compound, space group, system, method, remark, calculated min. direct gap [eV], experimental value
MgCdZn2O4, "P3m1, no. 156", -, HSE06@PBE, -, 2.032, -
(010) Li2ScBiS4 surface, "C2/m, no. 12", slab thickness = 9.5 Å, PBE, -, 1.359, -
(110) zinc-blende Si0.5Sn0.5 surface, -, 10.7 Å thick hydrogen-passivated film, PBE+D2, -, 1.136, -
cotunnite strontium fluoride, -, -, r2SCAN, -, 8.233, -
cadmium chloride (CdCl2), "Pnnm, no. 58", -, WC, -, 2.569, "CdCl2 (R-3m): band gap 6.4 eV (single crystal, near-normal-incidence reflectance)"
ordered Hf0.75Zr0.25Se2, "C2/m, no. 12", -, PBE0@PBE, -, 2.077, -
CdZnSe2, R3m, "(11-20) surface, 12.6 Å film", r2SCAN, -, 1.755, "bulk CdZnSe2 (alloy, F-43m): band gap 2.1 eV (experimental value quoted from Adachi's 2009 compilation)"
(100) PbSnS2 surface, "C2/m, no. 12", slab thickness = 20.6 Å, HSE06, -, 0.929, -
(11-20) InGaAsBi surface, "R3m, no. 160", slab thickness = 4.4 Å, HSE06+D4, -, 1.958, -
InGa4P3As2, Cm, "(010) surface, 5.9 Å film", r2SCAN, -, 1.029, -
NaBiS2, R-3m, "(11-20) surface, 8.0 Å film", HSE06@PBE, -, 2.671, "NaBiS2 (alloy, Fm-3m): band gap 1.4 eV (nanostructure, optical absorption)"
(110) rock-salt magnesium oxide surface, -, slab thickness = 4.5 Å, HSE06@PBE, -, 2.894, bulk MgO (Fm-3m): band gap 7.8 eV (direct)
M'-YTaO4, P2/c, "(010) surface, 11.1 Å film", HSE06@PBE, -, 6.199, bulk YTaO4 (C2/c): band gap 5.0 eV (transmittance)
InGaSe2, P-3m1, "sheet, 2 layers", r2SCAN+D3(BJ), -, 1.609, -
(11-20) InGaS3 surface, "R3c, no. 161", slab thickness = 12.7 Å, PBE0@PBE, -, 3.158, bulk InGaS3 (P61): band gap 2.73 eV (imaging spectroscopic ellipsometry)
IGZO (InGaZnO4), "R3m, no. 160", "(11-20) face, slab thickness = 4.9 Å", r2SCAN+D3(BJ), "doubtful: the cells may differ in a second way, such as a distortion that only some of them made, so their differences needn't come from the stated change", 1.616, bulk InGaZnO4 (R-3m): band gap 3.5 eV (single crystal)